compound  symmetry  method  result  observed
ordered GaSb₀.₂₅As₀.₇₅  No. 215  r²SCAN+rVV10  mean surface energy of the equilibrium shape 0.78 J/m²; flatness of the equilibrium shape 1; elongation of the equilibrium shape 1; sphericity of the equilibrium shape 0.92; formation energy of a 5 nm particle -0.201 eV per atom  -
NiAs-type AlAs  P63/mmc  r²SCAN+rVV10  formation energy -0.32 eV per atom  AlAs (F-43m): formation enthalpy = -120 kJ/mol (298 K, thermochemical tables)